DFT results

We ran r²SCAN+rVV10 on orthorhombic ScRbF4 in Cmcm and found that its formation energy from the elements is -3.92 eV atom⁻¹.

When DyAsO4 in I41/amd is calculated with GGA-PBE, the formation energy from the elements is -2.38 eV atom⁻¹.

We ran r²SCAN on orthorhombic NiPrSrO4 in Cmmm and found that its formation energy from the elements is -2.62 eV atom⁻¹.

When rhombohedral VTh4S5 in R-3m is calculated with r²SCAN, the formation energy from the elements is -1.82 eV atom⁻¹.

When orthorhombic Sn2ZrHf4Sb2 in Cmcm is calculated with r²SCAN+rVV10, the formation energy from the elements is -0.59 eV atom⁻¹.

We ran r²SCAN+rVV10 on Cs2Al2As2O7 in Imm2 and found that its formation energy from the elements is -2.35 eV atom⁻¹.

When orthorhombic SnIrY in Pnma is calculated with r²SCAN, the formation energy from the elements is -0.91 eV atom⁻¹.

When tetragonal Re2CaSi2 in I4/mmm is calculated with r²SCAN, the formation energy from the elements is -0.34 eV atom⁻¹.

When rhombohedral Nb2Mn3Ca2O12 in R3 is calculated with r²SCAN, the formation energy from the elements is -2.69 eV atom⁻¹.

We ran r²SCAN on monoclinic Cr2Mn2MgO8 in C2/m and found that its formation energy from the elements is -2.21 eV atom⁻¹.

When Ta2CS2 in P3m1 is calculated with r²SCAN+rVV10, the formation energy from the elements is -1.10 eV atom⁻¹.

When monoclinic BiSb3O8 in C2 is calculated with r²SCAN+rVV10, the formation energy from the elements is -1.59 eV atom⁻¹.

When cubic AlAuLi2 in F-43m is calculated with r²SCAN, the formation energy from the elements is -0.52 eV atom⁻¹.

As measured, CsH (cubic, Fm-3m) has a formation enthalpy of -0.259 eV/atom. When CsH in Cmcm is calculated with r²SCAN+rVV10, the formation energy from the elements is -0.28 eV atom⁻¹.

Experimentally, IrSi (Pnma) has a formation enthalpy of -128.8 kJ/mol (powder, high-temperature direct synthesis calorimetry). We ran GGA-PBE on MnP-type IrSi in Pnma and found that its formation energy from the elements is -0.68 eV atom⁻¹.

We ran r²SCAN on KMgP in P63/mmc and found that its formation energy from the elements is -0.66 eV atom⁻¹.

We ran r²SCAN on trigonal Tc3Cr3La5O18 in P3 and found that its formation energy from the elements is -2.82 eV atom⁻¹.

We ran r²SCAN+U on monoclinic VTiO4 in Pc and found that its formation energy from the elements is -2.86 eV atom⁻¹.

We ran r²SCAN on NaIn2 in Fd-3m and found that its formation energy from the elements is -0.16 eV atom⁻¹.

We ran r²SCAN on orthorhombic Pt2ScY in Pmn21 and found that its formation energy from the elements is -1.33 eV atom⁻¹.

When tetragonal LiKSe in P4/nmm is calculated with HSE, the formation energy from the elements is -1.33 eV atom⁻¹.

When monoclinic Zr3Cu2K2Se8 in C2/m is calculated with GGA-PBE, the formation energy from the elements is -1.19 eV atom⁻¹.

When rhombohedral Yb8Li2O9 in R-3m is calculated with r²SCAN, the formation energy from the elements is -2.97 eV atom⁻¹.

We ran r²SCAN+rVV10 on cubic potassium magnesium chloride and found that its formation energy from the elements is -2.27 eV atom⁻¹.

When triclinic C4H10O3Se3 in P1 is calculated with r²SCAN+D3, the formation energy from the elements is -0.27 eV atom⁻¹.

When rhombohedral BAsO3 in R3c is calculated with r²SCAN+D4, the formation energy from the elements is -1.85 eV atom⁻¹.

When monoclinic BeBaGeO4 in Cm is calculated with r²SCAN, the formation energy from the elements is -2.62 eV atom⁻¹.

We ran r²SCAN on monoclinic ZnLi2B2O5 in P21 and found that its formation energy from the elements is -2.35 eV atom⁻¹.

We ran r²SCAN on tetragonal Ga4Zr5Lu in P4/m and found that its formation energy from the elements is -0.60 eV atom⁻¹.

We ran r²SCAN on TaNi6Al in P4/mmm and found that its formation energy from the elements is -0.41 eV atom⁻¹.

We ran r²SCAN+rVV10 on rhombohedral ScKTe2 in R-3m and found that its formation energy from the elements is -1.49 eV atom⁻¹.

When tetragonal CrGeP2 in I-42d is calculated with GGA-PBE, the formation energy from the elements is 0.01 eV atom⁻¹.